W (Im-3m)
functional: PBE
volume: 16.1 Å³/atom
experiment: volume = 15.85 Å³/atom (diffraction)

Bi3Te2Se (P3m1, no. 156), -1% biaxial strain in the (0001) plane
functional: PBE+D3(BJ)
volume: 31.7 Å³/atom

KNiTiF7 (Cmcm)
functional: PBE+U
volume: 13.5 Å³/atom

Ga2TeS (P4/mmm)
functional: AM05
volume: 21.3 Å³/atom

HfErC4 (Pmmm, no. 47)
functional: PET-OMat-S (machine-learned potential)
volume: 10.3 Å³/atom

GaPO4 (C2221), -1.6% uniaxial strain along [010]
functional: SevenNet-0 (machine-learned potential)
volume: 15.0 Å³/atom
experiment: unstrained GaPO4 (C2221): volume = 13.89 Å³/atom (diffraction)

Zn8S7Se (Pm, no. 6), +1.5% uniaxial strain along [010]
functional: PBE
volume: 20.7 Å³/atom

InAgPCl (P-6m2, no. 187), at 2 GPa
functional: SevenNet-l3i5 (machine-learned potential)
remark: doubtful: it relaxed to a cell whose proportions differ from the given one's by over 8%
volume: 26.4 Å³/atom